BiGaO3 (R-3)
functional: HSE06+D3(BJ)
remark: without LO-TO splitting
ω_max(Γ): 735 cm⁻¹

alpha-HgS
functional: HSE06+D3(BJ)
remark: without LO-TO splitting
ω_max(Γ): 350 cm⁻¹
expt.: highest zone-centre phonon 342 cm⁻¹ (Raman and infrared spectroscopy)

CaBi2O6 (P-31m)
functional: r2SCAN
remark: without LO-TO splitting
ω_max(Γ): 577 cm⁻¹

Ca2Ge2PAs3 (C2)
functional: r2SCAN
remark: without LO-TO splitting
ω_max(Γ): 383 cm⁻¹